Calculated properties

NaBr(100) [Fm3̄m]/LaN(100) [Fm3̄m] stack by r2SCAN+rVV10 with HSE06 band edges -> ΔEv (film relative to the substrate) -3.47 eV, ΔEc (film relative to the substrate) 1.22 eV
FeB-type titanium monosilicide (space group Pnma) by r²SCAN -> shear modulus μ 106 GPa, E 259 GPa [expt.: Young's modulus = 264 GPa (polycrystal, nanoindentation at 50 mN)]
hexagonal Zr₃SiB₅ (space group P6̄2m) by r²SCAN -> first-step magnesium uptake by weight of starting material 6.8 %
hexagonal Zr₆Ni₂₀P₁₃ (space group P6̄) by r²SCAN -> B0 206 GPa
La₂BiO₂(101) [I4/mmm] grown on GaP(110) [F4̄3m], fit 2 by r2SCAN+rVV10 -> shortest interatomic distance across the interface 1.93 Å, interfacial dipole energy -2.21 eV
Rh on InGaAs2(110) by r²SCAN -> areal energy density of the interface -0.137 J/m^2
LaAlO₃(011̄2) [R3̄c] grown on La₂O₃(011̄1) [P3̄m1] by r2SCAN+rVV10 -> shortest interatomic distance across the interface 2.29 Å
Fm-3m Ag(110) on F-43m BeTe(110) by r2SCAN+rVV10 with HSE06 band edges (remark: this method failed a lab check: a barrier's change between two metals on one substrate) -> Schottky barrier height for electrons 1.44 eV, Schottky barrier height for holes 0.942 eV
V₂GaC(0001) [P6₃/mmc] grown on Si₃N₄(0001) [P6₃/m], fit 2 by r2SCAN+rVV10 (remark: this method failed a lab check: work of separation) -> work per unit area to separate the interface into two free surfaces 4.31 J/m^2
CdF₂(111) [Fm3̄m] grown on CaF₂(111) [Fm3̄m] by r2SCAN+rVV10 -> work per unit area to separate the interface into two free surfaces 1.25 J/m^2, shortest interatomic distance across the interface 2.32 Å, interfacial dipole energy 0.195 eV
ZrN on BAs(110) by r²SCAN -> areal energy density of the interface 1.59 J/m^2
CuAl₂(110) [I4/mcm] grown on BAs(110) [F4̄3m] by r2SCAN+rVV10 -> shortest interatomic distance across the interface 2.06 Å, interfacial dipole energy -0.737 eV
film of La(0001) [P6₃/mmc] on GaN(0001)B [P6₃mc], fit 2 by r2SCAN+rVV10 with HSE06 band edges (remark: this method failed a lab check: a barrier's change between two metals on one substrate) -> Schottky barrier height for electrons 0.575 eV, Schottky barrier height for holes 2.62 eV
I41/amd Mo2N(001) on P42/mnm GeO2(110), fit 2 by r2SCAN+rVV10 with HSE06 band edges (remark: this method failed a lab check: a barrier's change between two metals on one substrate) -> Schottky barrier height for electrons 1.24 eV, Schottky barrier height for holes 2.51 eV
Na₂S(110) [Fm3̄m]/KCl(100) [Fm3̄m] stack by r2SCAN+rVV10 with HSE06 band edges -> ΔEv (film relative to the substrate) 2.49 eV, ΔEc (film relative to the substrate) -0.523 eV
film of PtGe₂ on InAs(100) by r2SCAN with HSE06 band edges (remark: this method failed a lab check: a barrier's change between two contacts on one III–V crystal; this method failed a lab check: a barrier's change between two nitrides or other such compounds on Si or Ge) -> Schottky barrier height for electrons -0.298 eV, Schottky barrier height for holes 0.547 eV
MgO(100) [Fm3̄m] grown on MoTe₂(0001) [P6₃/mmc] by r2SCAN+rVV10 -> work per unit area to separate the interface into two free surfaces 0.419 J/m^2, shortest interatomic distance across the interface 3.25 Å, interfacial dipole energy -0.0145 eV
delafossite CuGaO2 (space group R-3m) by r²SCAN -> enthalpy of formation -1.51 eV per atom
In4GaN5 (space group Cmc21) by HSE06 with spin-orbit coupling where it matters, over all directions -> electron effective mass 0.10 mₑ
single-layer MoSe₂ contacted by TiS₂ by r2SCAN+rVV10 -> unrelaxed work of adhesion 0.299 J/m^2, monolayer–substrate separation 3.32 Å, WF of the contact 5.94 eV, vacuum level shift on adding the 2D layer -0.400 eV
MgSb₂O₆(101) [P4₂/mnm] grown on InTaO₄(010) [P2/c] by r2SCAN+rVV10 -> shortest interatomic distance across the interface 2.00 Å, interfacial dipole energy -0.419 eV
single-layer MoS₂ contacted by Au(111) by r2SCAN+rVV10 -> unrelaxed work of adhesion 0.640 J/m^2, monolayer–substrate separation 2.79 Å, WF of the contact 5.25 eV, vacuum level shift on adding the 2D layer -0.444 eV
Ruddlesden-Popper SrLa₂Al₂O₇ (space group I4/mmm), partner: Ni(111) by r²SCAN -> W_adh with Ni(111) (DFT, r²SCAN) 0.98 J/m^2, ratio of work of adhesion to work of cohesion for the interface with Ni(111) (DFT-r2SCAN) 0.23, interfacial energy with Ni(111) (r2SCAN) 2.13 J/m^2
F-43m CdS(110) on P-3m1 TiS2(0001) by r2SCAN+rVV10 -> work per unit area to separate the interface into two free surfaces 0.265 J/m^2, shortest interatomic distance across the interface 2.96 Å, interfacial dipole energy -0.0127 eV
P42/mnm IrO2(101) on Fm-3m Rh(111) by r2SCAN+rVV10 -> work per unit area to separate the interface into two free surfaces 3.13 J/m^2, shortest interatomic distance across the interface 1.96 Å, junction contact potential 0.100 eV
Fe(110) [Im3̄m] grown on HfO₂(110) [Pca2₁] by r2SCAN+rVV10 (remark: this method failed a lab check: work of separation) -> work per unit area to separate the interface into two free surfaces 2.10 J/m^2
Fm-3m TiC(100) on Pm-3m BaSnO3(110), fit 4 by r2SCAN+rVV10 with HSE06 band edges (remark: this method failed a lab check: a barrier's change between two metals on one substrate) -> Schottky barrier height for electrons -0.304 eV, Schottky barrier height for holes 2.89 eV
Zr2Co (space group I4/mcm) by r²SCAN -> enthalpy of formation -0.17 eV per atom [expt.: formation enthalpy = -79.19 kJ/mol (298 K, direct synthesis calorimetry)]
tetragonal RaLaFe₂O₅ (space group P4/mmm) by HSE06 -> enthalpy of formation -2.42 eV per atom
Pc Ag2ZnSiS4(010) on I4/mmm SnF4(001) by r2SCAN+rVV10 -> work per unit area to separate the interface into two free surfaces 0.219 J/m^2, shortest interatomic distance across the interface 2.93 Å, interfacial dipole energy -0.987 eV
Ca₃AsN(110) [Pnma] grown on ScPO₄(100) [I4₁/amd] by r2SCAN+rVV10 -> work per unit area to separate the interface into two free surfaces 0.880 J/m^2, shortest interatomic distance across the interface 2.41 Å, interfacial dipole energy -1.07 eV
BiOI(001) [P4/nmm] grown on ScAlN₂(010) [Pmc2₁] [wurtzite (10-10)] by r2SCAN+rVV10 -> work per unit area to separate the interface into two free surfaces 0.489 J/m^2, shortest interatomic distance across the interface 3.08 Å, interfacial dipole energy 0.853 eV